Calculated properties

Formula & Symmetry & System & experimental value & Functional & Remark & Result \\
\hline
tetragonal YLuB$_4$C$_4$ & P4/m, tetragonal & - & - & PET-MAD-S 1.6 (machine-learned potential) & - & heat of formation -0.6 eV per atom \\
tetragonal AgBiMo$_2$O$_8$ & I$\bar{4}$, tetragonal & neutral Cu interstitial, supercell size: 24 atoms & - & r²SCAN & - & highest spin moment of any atom 0.145 μ_B \\
rhombohedral Hf$_2$CO & R$\bar{3}$m, rhombohedral & (10$\bar{1}$0)-oriented surface, 5.6 Å thick film & - & r²SCAN & doubtful: it includes the strain energy of another functional's geometry & surface energy per unit area 2.6 J/m^2 \\
RuPtCu2Al8 & C222 & neutral Al vacancy (next to 11 Al, 2 Cu, 1 Pt and 1 Ru), 36-atom cell & - & rSCAN & - & near-Fermi-level density of states (DOS, window half-width ≈ 0.4 eV) 0.379 states/eV per atom \\
rhombohedral CoSi (cobalt monosilicide) & R3, rhombohedral & Bi atom occupying a Si lattice site (site 2 of 2), +1.6% (111) epitaxial strain, dopant fraction 1/16 & - & GGA-PBEsol & - & calculated HOMO-LUMO energy gap ΔE$_{HL}$ 0.000 eV \\
BN & P-6m2 & sheet, 3 layers & BN (hexagonal (layered), P63/mmc): smallest direct gap = 6.42 eV (film, 300 K, photocurrent excitation spectroscopy) & LDA (VWN) & - & calculated smallest direct gap 4.404 eV \\
cubic NiZrF$_6$ & Fm$\bar{3}$m, cubic & In atom occupying a Ni lattice site, 1 in every 4 substituted & - & GGA-PBE & - & calculated largest spacing between adjacent energy levels near the Fermi level 1.230 eV; calculated HOMO-LUMO energy gap ΔE$_{HL}$ 0.000 eV \\
orthorhombic BaPbHf$_2$O$_6$ & Pmm2, orthorhombic & neutral Hf vacancy, vs. pure elements, 30 atoms/cell & - & SevenNet-0+D3(BJ) (machine-learned potential) & - & ΔE$_f$ 14.6 eV \\